Computed values

compound & space group & method & average volume per atom [Å3/atom] & experiment \\
\hline
LaAgBiSb$_3$O$_{11}$ & P23, #195 & r2SCAN meta-GGA & 13 & - \\
Li2MgC3 & P-4n2 & r2SCAN meta-GGA & 11 & - \\
Sc$_2$Rh$_3$Bi$_2$ & P4/mmm, #123 & r2SCAN meta-GGA & 21 & - \\
Ba2Si3O8 & P21/c & HSE06 hybrid DFT & 16 & volume = 15.64 Å³/atom (diffraction) \\
Pd$_8$CuSb$_2$ & Immm, #71 & r2SCAN meta-GGA & 16 & - \\
LaSc12Zr3N16 & I4/mmm & r2SCAN meta-GGA & 12 & - \\
Y$_{20}$Hf$_9$N$_{32}$ & R32, #155 & HSE06 hybrid DFT & 14 & - \\
Zn$_3$TeO$_6$ & R$\bar{3}$, #148 & r2SCAN meta-GGA & 11 & Zn3TeO6 (C2/c): volume = 11.32 Å³/atom (293 K, diffraction) \\